[PBEsol] YFe2S3 (P-3m1) (remark: not the ground state): N(E) within ~0.2 eV of E_F = 1.165 states/eV per atom, spin polarization ratio near the Fermi energy = -87.61 %, isotropic shear modulus μ (Hill approximation) = 30.73 GPa, Hill-averaged Young's modulus = 82.87 GPa, elastic modulus C11 = 129.8 GPa, elastic modulus C12 = 67.87 GPa
[HSE06] MgBaOPo (P63mc, no. 186), (0001) in-plane biaxial strain of +2%: computed VBM–CBM gap = 2.60 eV
[HSE12s] ordered ScSb0.2P0.8 (Immm, no. 71), lattice parameters set to Y5SbP4 values: N(E) within ~0.2 eV of E_F = 0.073 states/eV per atom
[LAK] TiRuRhAl (Imm2): computed VBM–CBM gap = 0.21 eV
[PBEsol] intermetallic SrLuZn2Ga2 (P-3m1, no. 164) (remark: without LO-TO splitting): highest optical phonon frequency at Γ = 216 cm-1
[vdW-DF3-opt1] ordered Au2Te0.5Se0.5 (P4mm, no. 99): enthalpy of formation = 0.08 eV atom⁻¹
[r²SCAN] GaB4N3P2 (Imm2, no. 44) (remark: without LO-TO splitting): highest optical phonon frequency at Γ = 997 cm-1
[PBEsol+DMFT] intermetallic Ti3Au (P4/mmm, no. 123), (001) in-plane biaxial strain of +2%: largest screened d-shell local moment in the paramagnetic phase = 0.192 μB, largest instantaneous d-electron local moment = 1.683 μB, quasiparticle mass renormalisation = 1.217
[HSE06] lead oxide Pb2O3 (P21/c, no. 14), external pressure of 16 GPa: computed VBM–CBM gap = 1.89 eV
[HSE06] intermetallic HgCu2Bi (Pmmn, no. 59): V/N = 20.1 Å^3/atom
[GW (G0W0@PBEsol)] B3 BeS: computed VBM–CBM gap = 4.41 eV [observed: band gap 5.5 eV]
[HSE06] silver zinc selenide Ag2ZnSe4 (I41/a, no. 88): enthalpy of formation = -0.02 eV atom⁻¹
[LDA (VWN)] intermetallic Cu3Sn (P63/mmc, no. 194), (11-20) in-plane biaxial strain of +3%: computed VBM–CBM gap = 0.00 eV [observed: unstrained Cu3Sn (phase not stated): band gap 0 eV (a metal, no gap)]
[HSE06] ScTa3Nb4 (P4/mmm): N(E) within ~0.2 eV of E_F = 1.153 states/eV per atom
[MS-PBEl] intermetallic MnFeInGa (Pmmm, no. 47) (remark: doubtful: it includes the strain energy of another functional's geometry): ΔE_mix vs. P4/mmm MnFeGa2 and P4/mmm MnFeIn2 = 57.40 meV per atom
[PBEsol] Sn3Rh3Zr3Li2Na (Imm2, no. 44), external pressure of 9 GPa (remark: without LO-TO splitting): highest optical phonon frequency at Γ = 425 cm-1
[r²SCAN] Mg2AlGa3O8 (R-3m): V/N = 10.1 Å^3/atom
[rVV10] PdSeO3 (P21/m): computed VBM–CBM gap = 1.08 eV [observed: PdSeO3 (P21/m): optical gap 2.71 eV (nanostructure, 2 layers, UV-vis absorption)]
[HSE06] Mg2Mn3STe4 (R3m, no. 160) (remark: not the ground state; without LO-TO splitting): highest optical phonon frequency at Γ = 361 cm-1
[PBEsol] SnGeTe (P4/nmm, no. 129): V/N = 25.5 Å^3/atom
[r2SCAN+SOC] intermetallic V2IrCu (P4/mmm, no. 123): N(E) within ~0.2 eV of E_F = 1.231 states/eV per atom, average v_F = 3.122 10⁵ m/s
[PBEsol] intermetallic Pt2MgGa (P4/mmm, no. 123) (remark: doubtful): average v_F = 7.887 10⁵ m/s
[r²SCAN] intermetallic CoAu3 (R-3m, no. 166): enthalpy of formation = 0.14 eV atom⁻¹
[HSE06] intermetallic Pd9Ag2Au (P-3m1, no. 164): V/N = 15.5 Å^3/atom
[PBEsol] Tl2HSBr (P21/m, no. 11), ε = +2% along [100], all other strain components zero: lowest zone-center optical phonon frequency (negative if imaginary) = 25.21 cm-1, mean clamped-ion dielectric constant = 6.926, mean long-wavelength refractive index = 2.632
[v2-sregTM] LiIrS2 (P63/mmc): computed minimum direct energy gap = 1.057 eV
[evGW0@r2SCAN] ordered In0.4Ga0.4Al0.2As (R3m, no. 160), lattice parameters set to In2Ga2AlP5 values: computed minimum direct energy gap = 1.516 eV
[PBEsol] Al2ScPd2 (C2/m): intrinsic resistivity at 300 K = 37.9 μΩ·cm
[rVV10] copper fluoride CuF3 (C2/m, no. 12): net magnetization = 0.50 Bohr magnetons per atom
[r2SCAN+SOC] ordered Ba0.25Sr0.75NiSi (I4mm, no. 107), external pressure of 2 GPa: V/N = 22.8 Å^3/atom
[r²SCAN] intermetallic ZrIr2Ga (I4/mmm, no. 139), lattice parameters set to TiIr2Ga values: N(E) within ~0.2 eV of E_F = 0.206 states/eV per atom, average v_F = 9.145 10⁵ m/s
[HISS] intermetallic ScZnGa5 (P4/mmm, no. 123): compression modulus = 71 GPa